Computed values

## Cs₂MoCl₄Br₂ [I4/mmm, #139]
DFT (PBEsol) results
volume per atom: 30.7 Å3/atom

## Ga₃AlN₂P₂ [R3m, #160]
r2SCAN+rVV10 results
volume per atom: 15.5 Å3/atom

## ZrBiSe [Immm, #71]
DFT (PBEsol) results
volume per atom: 24.0 Å3/atom

## rhombohedral Bi2Se3 [R-3m]
GFN1-xTB (tight binding) results
volume per atom: 25.7 Å3/atom
measured: volume 28.38 Å³/atom (diffraction)

## InAl2NAs2 [P3m1], +3% biaxial strain in the (0001) plane
DFT (PBEsol) results
volume per atom: 20.9 Å3/atom

## ScCoC₂ [Amm2, #38]
DFT-LDA results
volume per atom: 9.9 Å3/atom

## HfZn [P4/nmm, #129]
r2SCAN+rVV10 results
volume per atom: 17.8 Å3/atom

## Li₂SnF₆ [P3̄1m, #162]
SG4 results
volume per atom: 11.0 Å3/atom